Computed values

W2MoTe2SSe3, sheet by PBE -> ΔE$_{mix}$ vs. isostructural 2D W$_2$MoS$_3$Se$_3$ and 2D W$_2$MoTe$_3$Se$_3$ 3.329 meV per atom
ZrTiGe2 in Amm2, (010) surface, 5.8 Å film by PBEsol -> workfunction 4.01 eV
Ti$_3$HfCN$_3$ in R3m by PBEsol -> density of electronic states g(E) within roughly 0.4 eV on either side of the Fermi level 0.343 states/eV per atom
TaVC$_2$ in R$\bar{3}$m, (10$\bar{1}$0) surface plane, thickness t = 4.4 Å by PET-OMat-S (machine-learned potential) -> surface energy 3.22 J m-2
alpha-Si3N4 in P31c, Ga substituting for Si (site 1 of 2), 1 in 12 by rSCAN (remark: doubtful: the moment doesn't fit the electron count, so bands are partly filled on this k-mesh) -> calculated largest energy gap near the Fermi level 5.319 eV, calculated HOMO-LUMO gap 0.000 eV [measured: undoped Si3N4 (P31c): optical gap = 5.6 eV (powder, diffuse reflectance edge)]
magnesium germanium nitride (MgGeN$_2$) in P3m1, (11$\bar{2}$0) surface plane, thickness t = 9.6 Å by SCAN -> electron affinity (EA) 4.00 eV
Cs$_2$Ga$_2$TeS$_3$ in P1 by PBE -> average distance from Te to its 2 nearest neighbors 2.650 Å
HfZrSe$_2$Te$_2$ in Pm by PBE+D3(BJ) -> lattice parameter a 6.359 Å, lattice constant b 3.795 Å, length of lattice vector c 6.585 Å
Mo2AsP in Pmn21, (100) surface, 6.6 Å film by LDA -> calculated VBM–CBM gap 0.00 eV
HfSiC$_2$ in P3m1 by PBEsol (remark: doubtful) -> average high-frequency dielectric constant 11.70, long-wavelength index of refraction (isotropic average) 3.421
Cs$_3$La$_3$Si$_2$I$_4$ in Cc, substitutional Hf on the La site (HfLa) (site 1 of 3), 1-in-6 replacement by PBE -> substitution energy 2.29 eV
CdCuSe$_2$ in R3m, substitutional Cl on the Se site (ClSe) (next to 1 Cd and 3 Cu), 7.14% Cl-doped by PBEsol -> density of electronic states g(E) within roughly 0.4 eV on either side of the Fermi level 0.525 states/eV per atom
Pb2FeTaO6 in Fm-3m by PBEsol (remark: not the ground state) -> lattice parameter a 7.975 Å, density ρ 9.783 g cm⁻³, ⟨d$_{NN}$⟩ 2.153 Å, average distance from Pb to its 12 nearest neighbors 2.820 Å
α-tungsten diphosphide, (100) surface plane, thickness t = 14.8 Å by vdW-DF2 (remark: doubtful: it includes the strain energy of another functional's geometry) -> surface energy 1.14 J m-2
Pb$_2$AlNbO$_6$ in Pm, neutral H interstitial (H$_{\mathrm{i}}$), 30-atom cell, chemical potentials of the pure elements by LDA (remark: doubtful: it includes the strain energy of another functional's geometry) -> formation enthalpy 0.73 eV
CsCl-type nickel monoaluminide, neutral Al vacancy (VAl), Ni-rich environment, 32 atoms per supercell by MACE-MPA-0 (machine-learned potential) -> formation enthalpy 1.08 eV
V$_2$FePd in P4/mmm, (110) surface plane, thickness t = 7.6 Å by PBEsol (remark: doubtful) -> density of electronic states g(E) within roughly 0.2 eV on either side of the Fermi level 1.099 states/eV per atom
ordered Sr$_{0.5}$Ca$_{0.5}$ in P4/mmm, (110) surface plane, thickness t = 17.3 Å by HSE06 -> workfunction 2.58 eV
ordered Ga$_{0.5}$Al$_{0.5}$P in P3m1, neutral Al antisite on the P site (AlP) (site 4 of 6), 36-atom cell, chemical potentials of the pure elements by PET-OMat-S (machine-learned potential) -> formation enthalpy 3.71 eV
RuCu$_2$Al$_6$ in Cmmm, substitutional Pb on the Al site (PbAl) (next to 2 Cu and 2 Ru), 8.33% Pb-doped by vdW-DF-cx -> density of electronic states g(E) within roughly 0.4 eV on either side of the Fermi level 0.448 states/eV per atom
Sb2Se3, sheet by PBEsol -> lattice parameter a 3.970 Å, lattice constant b 9.968 Å, thickness excluding van der Waals radii 6.010 Å
PbGe$_7$ in Pmm2, neutral Pb antisite on the Ge site (PbGe) (site 4 of 5), Pb-rich environment, 32 atoms per supercell by PET-MAD-S 1.6 (machine-learned potential) -> formation enthalpy 0.69 eV
WMoS2Se2 in Pm, Ta substituting for Mo (site 2 of 2), 1 in 4 by HSE03 (remark: doubtful) -> calculated largest energy gap near the Fermi level 0.842 eV, cell spin magnetic moment 0.250 μ_B, max. atomic spin moment m$_s$ 0.045 μ_B [measured: WMoS2Se2 (alloy, P63/mmc): optical gap = 1.74 eV (nanostructure, UV-Vis absorbance)]
cesium hexafluorogermanate (Cs$_2$GeF$_6$) in Fm$\bar{3}$m, (110) surface plane, thickness t = 6.5 Å by PBEsol -> surface energy 0.18 J m-2
Mg$_9$Te$_8$S in Cm, pair in the middle configuration by LAK (remark: doubtful: it includes the strain energy of another functional's geometry) -> pair interaction energy (negative = attractive) -0.125 eV
SiGe in R-3m, (0001) surface, 12.9 Å film, hydrogen-capped by PBE0@PBE -> calculated lowest direct band-gap energy E$_{dir}$ 2.297 eV
Nb2Ti2CN3 in Cmmm, neutral N vacancy (next to 2 Nb and 4 Ti), 32-atom cell, from the pure elements by r2SCAN (remark: doubtful: it includes the strain energy of another functional's geometry) -> formation enthalpy 2.24 eV
YGaAl2O6 in R32 by PBEsol -> density ρ 5.287 g cm⁻³, ⟨d$_{NN}$⟩ 1.897 Å, lattice parameter a 5.112 Å, length of lattice vector c 12.85 Å, average distance from Y to its 3 nearest neighbors 2.132 Å, average distance from Ga to its 3 nearest neighbors 1.903 Å
Janus SnSSe in P3m1, sheet, 5 layers by LDA -> calculated lowest direct band-gap energy E$_{dir}$ 0.722 eV
Si$_3$C$_5$ in P$\bar{4}$3m by PET-OMat-S (machine-learned potential) -> V/N 9.3 Å³ per atom
BiSbTe3, sheet by PBEsol -> IP 5.13 eV
HfTi$_2$N$_3$ in I4/mmm, neutral N vacancy (VN) (next to 1 Hf and 5 Ti), 30-atom cell, chemical potentials of the pure elements by PBEsol -> formation enthalpy 3.20 eV